DFT results

Formula & Symmetry & System & Functional & Remark & Result & expt. \\
\hline
Cu2O(100) with 5.6 bridging OH per nm² (a model of copper's native oxide) & - & dicarbonyl(cyclopentadienyl)cobalt adsorbed, 1.43 nm² cell & transition-state theory on HSE06-D3(BJ)//r2SCAN+rVV10 & not checked against measurements & Arrhenius activation energy Ea,des for desorption of the intact molecule, T = 250 °C 0.75 eV; decadic logarithm of the molecular desorption rate constant in s⁻¹ at 150 °C 8.2; decadic logarithm of the molecular desorption rate constant in s⁻¹ at 250 °C 10.0; decadic logarithm of the molecular desorption rate constant in s⁻¹ at 350 °C 11.1; decadic logarithm of the molecular desorption rate constant in s⁻¹ at 450 °C 11.9 & - \\
gas-phase ion-pair formation e⁻ + SnMe2(tBu) → SnMe(tBu)⁺ + CH3⁻ + e⁻ & - & - & r2SCAN-D4//ωB97X-D3(BJ) & not checked against measurements & thermodynamic threshold (T = 0 K) 8.75 eV & - \\
Pr-doped tetragonal (P42/nmc) HfO2 with Pr on 6.25% of cation sites and compensating vacancies on 1.56% of O sites & - & cell and ions relaxed to zero stress, single Hf30Pr2O63 SQS cell & r2SCAN+rVV10 & the tetragonal cell is distorted, and is tetragonal only on average & mean Bader charge on Pr atoms 2.23 e; mean Bader charge on Hf atoms 2.73 e; mean Bader charge on O atoms -1.37 e & - \\
cubic purple plague (AuAl2) & Fm-3m, no. 225 & CaF2 prototype, tensile axis ∥ [111], all other σij = 0 & r²SCAN & not checked against measurements & engineering tensile strain at peak stress 22.5 % & - \\
formation of C* and OH* from CH* and O* on the W(110) facet & - & - & RPBE//rev-vdW-DF2 & - & barrier height from the separately adsorbed reactants 2.35 eV & - \\
displacement of H2O from [Ga(NH2OH)(H2O)5]³⁺ by NH2OH to form [Ga(NH2OH)2(H2O)4]³⁺ in aqueous solution & - & ligand, in any protonation state: hydroxylamine & LC-ωPBE-D3(BJ)/SMD//B3LYP-D4 with no outer waters & the same calculation in ωB97M-V/SMD missed its lab check; the method's mean absolute error on like measurements is 8.8 log units & log10 of the stability constant at 25 °C 5.8 & - \\
zincblende aluminum arsenide & F-43m, no. 216 & C_i center & DD-RSH-CAM & a lower state may be missing; this method missed its lab check & E(+/0) - E_VBM 0.66 eV; E_CBM - E(+/0) 1.58 eV; E(0/-) - E_VBM 1.49 eV; E_CBM - E(0/-) 0.74 eV; E(-/2-) - E_VBM 1.80 eV; E_CBM - E(-/2-) 0.43 eV & - \\
Mo3Si & Pm-3n & interstitial H, another low site, H next to 1 Si and 3 Mo, 1.63 Å from the nearest ideal Si site & r²SCAN & not checked against measurements & energy above the r2SCAN ground-state configuration (H coordinated by 4 Mo, ZPE not included) 0.20 eV & - \\
F in place of one Ti atom 2.8 Å below the Si/Ti-terminated C54-TiSi2(131) surface & - & axes a < b < c, F relaxes off the site & BEEF-vdW on rescaled rev-vdW-DF2 geometries & the same calculation in rev-vdW-DF2 missed its lab check on pure metals; a host atom moved far off its site & substitutional formation energy E_f (μ_F from gaseous HF minus 1/2 H2, μ_Ti from bulk solid Ti) 4.07 eV & - \\
hexagonal LiCo6Ge6 & P6/mmm, no. 191 & - & r²SCAN & - & lattice constant a 5.005 Å; unit-cell parameter c 7.553 Å & a = 5.048, c = 7.729 Å (diffraction) \\
cubic cobalt disilicide (CoSi2) & Fm-3m, no. 225 & Mo_Si center & r²SCAN & not checked against measurements & heat of solution of molybdenum (references: bulk Mo and bulk Si) 0.71 eV & - \\
Be-doped m-Hf0.5Zr0.5O2 (P21/c), 3.12 cat% Be, with 1.56% compensating O vacancies & - & Zr16Hf15BeO63 SQS supercell, one configuration, matched to the polar phase's (001) plane at 0% biaxial strain, own lowest-energy orientation & r2SCAN+rVV10 & - & average dynamical charge of Be, Born (transverse) 2.02 e; average dynamical charge of Hf, Born (transverse) 5.16 e; average dynamical charge of Zr, Born (transverse) 5.22 e; average dynamical charge of O, Born (transverse) -2.59 e & - \\
InP & F-43m & slip by 1/6[11-2] on (111), in the glide set, with 2×10²⁰ free electrons per cm³ & HSE06 on r2SCAN geometries & not checked against measurements & γus (normal relaxation only) 1110 mJ/m²; generalized stacking fault energy (GSFE) at the end of the slip path, relaxed only normal to the fault plane 19.9 mJ/m² & - \\
a free-standing (010) film of 6 cation layers cut from antipolar orthorhombic (Pbca) HfO2 & - & indexed on a 10.0 × 5.2 × 5.0 Å cell, with 5 H2O taken up on each face per 50 Å² cell & r2SCAN+rVV10 & not checked against measurements & effective CN in cation plane 1, numbered from the surface inward and averaged over both faces 6.9; effective CN in cation plane 2, numbered from the surface inward and averaged over both faces 6.9; effective CN in cation plane 3, numbered from the surface inward and averaged over both faces 6.9 & - \\
reaction Ru(C2H5)(Cp)* → Ru(C2H5)* + (Cp)* on Ru(10-15) & - & - & RPBE//rev-vdW-DF2 & - & activation energy from the adsorbed reactant 0.22 eV & - \\
bare alpha-Al2O3 (0001) & - & Si atom (bonded to 3 H and N) of intact adsorbed SiH3(NiPr2), θ = 0.73 nm⁻² & HSE06 ΔSCF on r2SCAN+rVV10 geometries & its lab check passed, but had no case like this; at best metastable, as a reacted form is lower & binding energy Eb of the silicon 2p3/2 level with respect to the vacuum level of the surface without adsorbates (calibrated to one measured line) 106.43 eV & - \\
rhombohedral Zr3O & R-3c, no. 167 & r²SCAN geometry & r²SCAN & - & ballistic-limit conductance per cross-sectional area, current crossing the (0001) plane 0.298 ×10¹⁵ S/m²; ballistic-limit conductance per cross-sectional area, current crossing the (10-10) plane 0.172 ×10¹⁵ S/m²; ballistic-limit conductance per cross-sectional area, current crossing the (11-20) plane 0.171 ×10¹⁵ S/m²; ballistic-limit conductance per cross-sectional area, current crossing the (10-11) plane 0.188 ×10¹⁵ S/m² & - \\
Br in place of one N atom in the top plane of the TiN(100) surface & - & relaxed Br position: off-site & rev-vdW-DF2 & this method missed its lab check on pure metals & substitution energy (Br taken from gaseous HBr minus ½ H2, N returned to gaseous NH3 minus 3/2 H2) -0.43 eV; segregation energy relative to the equivalent site 4.3 Å below the surface (negative if this site is favored) -6.90 eV & - \\
gas-phase dissociative ionization e⁻ + SiCl3(NMe2) → SiCl2(NMe2)⁺ + Cl + 2 e⁻ & - & - & r2SCAN-D4//ωB97X-D3(BJ) & not checked against measurements & thermodynamic threshold (T = 0 K) 11.33 eV & - \\
monoclinic (P21/c) HfO2 with N on 3.12% of the anion sites and F on 3.12% of the anion sites & - & Hf32O60N2F2 supercell, cell shape and volume relaxed to zero stress & PBEsol & - & direction-averaged clamped-strain static permittivity 18.0; minimum principal value of the static relative permittivity tensor at fixed strain 15.2; median principal value of the static relative permittivity tensor, constant strain 18.9; largest principal static relative permittivity ε^S 20.0 & - \\
rutile SnO2 & P42/mnm & N on O's site, charge +1, spin 1, about Cs symmetry, nucleus: Sn with 6 O at 2.05 to 2.10 Å, 4.83 Å from the atom with the most spin & PBEsol on HSE06 geometries & this charge is never the stable one; the isotropic part lacks core polarization & isotropic ¹¹⁹Sn hyperfine coupling constant A_iso 22.9 MHz; ¹¹⁹Sn dipolar hyperfine coupling T (A∥ = a_iso + 2T) -0.58 MHz & - \\
ScCl2Br → ScCl2 + Br (gas phase) & - & - & CCSD(T)//ωB97X-D3(BJ) & not checked against measurements & BDE at 0 K 4.77 eV & - \\
CHCHCHCCH adsorbate on the Si termination of hexagonal MoSi2(10-11) & - & - & rev-vdW-DF2 & - & shortest C–Si bond length between adsorbate and surface 1.87 Å; shortest C–Mo bond length between adsorbate and surface 2.36 Å; maximum C–H bond distance in the adsorbate 1.10 Å; maximum C–C bond distance in the adsorbate 1.53 Å & - \\
gas-phase dissociative electron attachment e⁻ + SiH3(nPr) → SiH2(nPr) + H⁻ & - & - & PBE0-D3(BJ)//ωB97X-D3(BJ) & not checked against measurements & thermodynamic threshold (T = 0 K) 3.14 eV & - \\